Calculations on a two-dimensional structure of orthorhombic antimony trisulfide (space group #62) (2 monolayers) with PBE+D3(BJ) yield a cleavage energy of 0.6 J m⁻².

Calculations on monoclinic Ge$_3$Sn$_3$N$_8$ (space group #5) with MACE-MPA-0 (machine-learned potential) yield a G$_{Hill}$ of 56.00 GPa, a polycrystalline Young's modulus (Hill) of 148.9 GPa and a max. Γ phonon freq. (computed cell) of 724.0 cm^-1.

Calculations on a sheet of ZrSnS2Se2 (space group Pm) (1 layer) with LDA (remark: doubtful: it includes the strain energy of another functional's geometry) yield a ΔE$_f$ of -0.9 eV per atom.

With r²SCAN, we obtain for cubic Zn$_3$CdS$_4$ (space group #215) a calculated VBM–CBM gap of 2.3 eV. Experimentally, Cd0.25Zn0.75S (alloy, P63mc) has a band gap of 3.2 eV (film, optical absorption).

Calculations on orthorhombic Ta$_3$Cr$_2$NbC$_6$ (space group #25) with PET-OMat-S (machine-learned potential) yield a ΔE$_{mix}$ vs. Pmmm Ta$_5$NbC$_6$ and Pmmm Cr$_5$NbC$_6$ of 28.99 meV/atom.

Calculations on a neutral H interstitial in alpha-cristobalite SiO2 (space group P41212) (24-atom cell, O-rich) with WC (remark: doubtful: it includes the strain energy of another functional's geometry) yield a ΔE$_f$ of 2.1 eV.

Calculations on a two-dimensional structure of monoclinic BiSb$_3$Te$_6$ (space group #8) (2 monolayers) with PBE+D3(BJ) yield a cleavage energy of 0.5 J m⁻².

With r2SCAN+rVV10, we obtain for a two-dimensional structure of orthorhombic boron nitride (space group #42) (4 monolayers) a cleavage energy of 0.4 J m⁻².

With PBE, we obtain for the (101) surface of Ta2Si (space group I4/mcm) (3.9 Å film) an avg. NN distance r$_{NN}$ of 2.600 Å, a height difference between the highest and lowest nuclei in the film of 2.444 Å and a shortest nearest-neighbor distance of 2.526 Å.

Calculations on a (100) slab of orthorhombic IrPtSi$_2$ (space group #31) (t$_{film}$ = 5.3 Å) with PET-OMat-S (machine-learned potential) yield a γ$_{surf}$ of 1.8 J m⁻².

Calculations on Sn substituting for Al in ScAlO3 (space group R3c) (1 in 8) with LDA yield a total spin moment per cell of 0.999 Bohr magnetons and a largest local spin magnetic moment μ$_{spin}$ of 0.260 Bohr magnetons.

Calculations on tetragonal Cd$_2$TeS (space group #115) with PBE+D3(BJ) yield a max. Γ phonon freq. (computed cell) of 254.4 cm^-1.

Calculations on a (110)-oriented slab of cobalt (ca. 8 Å thick) with PBE yield an a-axis length of 2.485 Å, a b-axis length of 3.514 Å, an avg. NN distance r$_{NN}$ of 2.379 Å and a thickness between the outermost atoms of 5.968 Å.

With r²SCAN, we obtain for a (100) slab of orthorhombic AgInBi (space group #44) (t$_{film}$ = 6.4 Å) a work function of 3.9 eV.

With SevenNet-l3i5 (machine-learned potential), we obtain for Ba3SrMn4O12 (space group P-3m1) (remark: not the ground state; doubtful: the cell and its end members may not have kept one structure) a ΔE$_{mix}$ vs. P63/mmc SrMnO$_3$ and P63/mmc BaMnO$_3$ of 10.58 meV/atom.

With rev-vdW-DF2, we obtain for chlorine at the sulfur position (ClS) (site 1 of 2) in trigonal SnSTe (space group #156) (1 out of 8) an electronic density of states near the Fermi level (within about 0.4 eV) of 0.490 states/eV per atom.

With HSE06, we obtain for F substituting for O (site 4 of 5) in AlPb2TaO6 (space group Pmm2) (8.33% F) (remark: doubtful) a total spin moment per cell of 0.000 Bohr magnetons and a largest local spin magnetic moment μ$_{spin}$ of 0.000 Bohr magnetons.

With PBEsol, we obtain for a (111) slab of fluorite ceria (t$_{film}$ = 9.5 Å) a calculated minimum vertical band gap of 1.914 eV. In the lab, bulk CeO2 (fluorite, Fm-3m) shows a smallest direct gap of 3.37 eV (powder, diffuse reflectance).

Calculations on trigonal SrMg$_2$Sb$_2$ (space group #164) with r²SCAN yield an a-axis length of 4.725 Å and a c lattice constant of 7.867 Å. Experimentally, it has a = 4.701, c = 7.822 Å (polycrystal, powder X-ray diffraction).

With SCAN, we obtain for a (11$\bar{2}$0) slab of hexagonal MoIr (space group #187) (t$_{film}$ = 5.5 Å) (remark: doubtful: it includes the strain energy of another functional's geometry) a γ$_{surf}$ of 3.1 J m⁻².

With LDA, we obtain for tetragonal Si$_2$GeC (space group #115) (remark: doubtful: the cell and its end members may not have kept one structure) a ΔE$_{mix}$ vs. F$\bar{4}$3m SiGe and F$\bar{4}$3m SiC of 419.1 meV/atom.

With PET-MAD-S 1.6 (machine-learned potential), we obtain for neutral niobium on the tantalum site (NbTa) in cubic TaNb$_3$C$_4$ (space group #221) (32-atom supercell, elemental reference states) a ΔE$_f$ of 0.1 eV.

Calculations on a (110)-oriented slab of manganese(II) oxide (approximately 9 Å thick, with Co on the outermost Mn sites) with PBE yield an electronic density of states near the Fermi level (within about 0.2 eV) of 0.613 states/eV per atom, a near-E$_F$ spin polarization of 25.02 % and a largest local spin magnetic moment μ$_{spin}$ of 4.225 Bohr magnetons.

Calculations on a sheet of Hf2ZrSe3S3 with r²SCAN yield an average in-plane Young's modulus Y$_{2D}$ of 76.38 N/m.